{"formula": "AcBi2KLi2", "sg": "#164", "xc": "DFT (r2SCAN)", "atomic volume [Å3/atom]": 32.0}
{"formula": "ScTa2Ga4", "sg": "I4/mmm", "xc": "DFT-PBEsol", "DOS near EF (about ±0.2 eV) [states/eV per atom]": 0.389, "arithmetic mean of the Voigt and Reuss shear moduli [GPa]": 80.03, "modulus of elasticity (Hill average) [GPa]": 201.3, "elastic stiffness c11 [GPa]": 213.5, "elastic stiffness c12 [GPa]": 118.7, "elastic stiffness c13 [GPa]": 78.06}
{"formula": "CuPZr3", "sg": "#63", "xc": "PET-MAD-S 1.6 (machine-learned potential)", "B0 [GPa]": 121}
{"formula": "LiNbTe2", "sg": "#194", "xc": "DFT (r2SCAN)", "CBM effective mass [m₀]": 0.52}
{"formula": "MnNi2Sb", "sg": "#123", "xc": "DFT-PBEsol", "net spin moment [μB/atom]": 0.98, "observed": "MnNi2Sb (Fm-3m): saturation moment per atom = 0.925 μB (low-temperature magnetization)"}
{"formula": "AsC2Cr4Ge", "sg": "#187", "xc": "DFT-PBEsol", "DOS near EF (about ±0.2 eV) [states/eV per atom]": 0.859}
{"formula": "S2Se2TiZr", "sg": "#164", "xc": "rev-vdW-DF2", "atomic volume [Å3/atom]": 21.9}
{"formula": "C6H16O14", "sg": "P-1", "case": "-1.5% biaxial strain in the (001) plane", "xc": "DFT (LDA)", "calculated direct gap Eg,dir [eV]": 5.795}
{"formula": "NiPtRu2Si2", "sg": "#123", "xc": "optB86b-vdW", "remark": "without LO-TO splitting", "ω_max(Γ) [1/cm]": 352}
{"formula": "FeNiPt6", "sg": "#123", "xc": "DFT-PBEsol", "calculated density [g/cc]": 18.88, "mean NN distance [Å]": 2.711, "length of lattice vector a [Å]": 5.431, "cell length c [Å]": 7.662, "avg. NN distance at the Ni site (12 neighbors) [Å]": 2.713}
{"formula": "H8Zn3P2O12", "sg": "P21/c", "xc": "CHGNet 0.3.0 (machine-learned potential)", "atomic volume [Å3/atom]": 9.6, "observed": "H8Zn3P2O12 (Pnma): volume = 9.72 Å³/atom (diffraction)"}
{"formula": "BaFeLaO6Sr", "sg": "#216", "xc": "DFT (r2SCAN)", "remark": "not the ground state", "net spin moment [μB/atom]": 0.30}
{"formula": "Bi2O7Sr2", "sg": "#12", "xc": "DFT (r2SCAN)", "formation energy [eV/atom]": -1.72}
{"formula": "Co4Fe8GaGe3", "sg": "#215", "xc": "AM05", "DOS near EF (about ±0.4 eV) [states/eV per atom]": 0.749, "spin polarisation of the electronic states near the Fermi level [%]": -10.21, "largest on-site spin moment [μB]": 2.650}
{"formula": "Co3Au7", "sg": "C2/m", "xc": "DFT-PBEsol", "formation energy [eV/atom]": 0.22}
{"formula": "LaPtRuSi2", "sg": "#129", "xc": "vdW-DF2", "formation energy [eV/atom]": -0.84}